Simulation summary

Ba$_{5}$In$_{2}$Zn, (010)-oriented slab, ~7 Å thick, indexed on the ordered crystal's axes
functional: HSE06 hybrid DFT
N(E) within ~0.2 eV of E$_{F}$: 0.659 states/eV per atom

Si$_{3}$Ti$_{2}$ [Fmmm], neutral Si monovacancy (VSi) (site 1 of 2), 30-site supercell, μ_Si at the Si-rich limit
functional: MS-B86bl
remark: doubtful: it includes the strain energy of another functional's geometry
defect formation energy: 1.78 eV

Ni$_{2}$Ta [Fmmm]
functional: PBEsol+DMFT
maximum long-time d-shell magnetic moment in the paramagnetic phase: 0.049 μB
largest instantaneous d-shell moment m$_{inst}$: 1.040 μB
QP mass enhancement: 1.157

ordered ZrS$_{1.5}$Se$_{0.5}$ [Pmn2$_{1}$], freestanding sheet, 2-layer stack
functional: HSEsol
remark: doubtful
electron affinity (EA): 5.25 eV

C$_{3}$GeSi [Cm], neutral C monovacancy (VC) (site 3 of 6), relative to the pure elements, supercell of 30 atoms
functional: HSE06 hybrid DFT
remark: doubtful: it includes the strain energy of another functional's geometry
defect formation energy: -1.69 eV

La$_{2}$O$_{5}$Se$_{2}$Ta$_{2}$ [I4/mmm], neutral La interstitial (La$_\text{i}$), relative to the pure elements, supercell of 33 atoms
functional: r2SCAN+SOC
defect formation energy: -1.26 eV

zircon-type O$_{4}$ScV [I4$_{1}$/amd], La-on-vanadium substitution (La$_\text{V}$), with 25% lanthanum
functional: RS-DDH
calculated largest energy gap near the Fermi level: 3.171 eV
calculated E$_{LUMO}$ − E$_{HOMO}$: 3.171 eV
net spin magnetization integrated over the cell: 2 μB
highest spin moment of any atom: 0.869 μB
experiment: undoped O4ScV (I41/amd): optical gap 3.49 eV (77 K, lowest band of the luminescence excitation spectrum)

La$_{2}$Ni$_{3}$RuSi$_{4}$ [P$\bar{4}$m2]
functional: DFT-LDA
N(E) within ~0.4 eV of E$_{F}$: 0.498 states/eV per atom

Mo$_{2}$NiRh(110) surface [Pmmm], d$_{slab}$ = 11.0 Å
functional: r2SCAN meta-GGA
work function Φ: 4.95 eV

Ba$_{2}$Ge$_{2}$OY$_{2}$ [I4/mmm]
functional: SevenNet-0 (machine-learned potential)
average volume per atom: 28.0 Å³ per atom

BaFeSi$_{3}$, (100)-oriented slab, roughly 8 angstroms thick, using the ordered phase's crystallographic axes, outermost iron atoms replaced by copper
functional: DFT (PBEsol)
work function Φ: 3.35 eV

GaMnRh$_{6}$ [Pmmm], In-on-Ga substitution (InGa), 1 out of 4
functional: r2SCAN meta-GGA
remark: doubtful: it includes the strain energy of another functional's geometry
substitution energy E$_{sub}$: 0.61 eV